## W5Mo3 in Pm
EAM (force field) results
remark: without LO-TO splitting
highest-frequency Γ mode without LO–TO splitting: 319 1/cm

## NbPt3 in Pm-3m, no. 221, on the lattice of NbRh3
HSE06 results
remark: without LO-TO splitting
highest-frequency Γ mode without LO–TO splitting: 219 1/cm

## Hf3ZrN in Pm-3m, no. 221
MACE-MPA-0 (machine-learned potential) results
remark: without LO-TO splitting
highest-frequency Γ mode without LO–TO splitting: 443 1/cm

## VMnAl in I4mm, no. 107
r2SCAN results
remark: without LO-TO splitting
highest-frequency Γ mode without LO–TO splitting: 422 1/cm

## CdHOBr in P6_3mc, no. 186
PET-OMAD-S (machine-learned potential) results
remark: without LO-TO splitting
highest-frequency Γ mode without LO–TO splitting: 3545 1/cm

## ordered Ba0.8Sr0.2Te in R-3m, no. 166, +1.2% uniaxial strain along [0001]
PBEsol results
remark: without LO-TO splitting
highest-frequency Γ mode without LO–TO splitting: 144 1/cm

## PtNi2Co3 in P4/mmm, no. 123, on the lattice of PtNi2Al3
BEEF-vdW results
remark: without LO-TO splitting
highest-frequency Γ mode without LO–TO splitting: 204 1/cm

## orthorhombic BaTiO3, +2.25% shear strain between [100] and [001]
r2SCAN results
remark: without LO-TO splitting
highest-frequency Γ mode without LO–TO splitting: 554 1/cm
experiment: unstrained BaTiO3 (Amm2): highest zone-centre phonon = 532 cm⁻¹ (Raman scattering)